First-principles data

compound; symmetry; system; theory; remark; result; expt.
Mo2CoS4; No. 12; -; r2SCAN; -; near-Fermi-level density of states (DOS, window half-width ≈ 0.2 eV) 0.418 states/eV per atom; -
PbGe2SiO8; No. 3; -; SCAN; doubtful; hole effective mass (harmonic mean over directions) 2.434 m_e; -
PbCd2SSe2; No. 44; -; PET-OMat-S (machine-learned potential); -; average volume per atom 31.9 Å³/atom; -
Cr3FeO6; No. 146; biaxially strained by -1% in the (0001) plane; MACE-MPA-0 (machine-learned potential); -; average volume per atom 10.2 Å³/atom; -
Mn11ZnO16; No. 5; -; PBE+U; -; formation enthalpy -2.04 eV/atom; -
trigonal magnesium antimonide; -; -; LAK; -; bulk elastic modulus 43 GPa; bulk modulus 38 GPa (trigonal CaAl2Si2-type, 300 K, equation of state fit to powder XRD)
SnTiS2Se2; P3m1; on the lattice of SnNbS2Se2; TPSS; -; computed bandgap 0.00 eV; -
manganese aluminum; No. 221; -; r2SCAN; -; "near-Fermi-level density of states (DOS, window half-width ≈ 0.2 eV) 0.507 states/eV per atom; mean Fermi velocity ⟨vF⟩ 5.492 10⁵ m/s; near-EF spin polarization -42.53 %; max. atomic spin moment ms 3.358 μB"; MnAl (τ, P4/mmm): ordered moment 1.94 μB (for Mn)
Si2AsP; -; sheet, +1% biaxial strain in its plane; PBE; doubtful; EA 4.02 eV; -
TiMoN2; P63/mmc; +1% biaxial strain in the (0001) plane; MACE-MPA-0 (machine-learned potential); -; average volume per atom 10.0 Å³/atom; -
Ca3MnNiO6; R-3c; -; r2SCAN; -; max. atomic spin moment ms 2.830 μB; ordered moment 2.2 μB (for Mn, neutron powder diffraction)
LiMgBi; No. 129; -; PET-OMat-S (machine-learned potential); -; bulk elastic modulus 36 GPa; -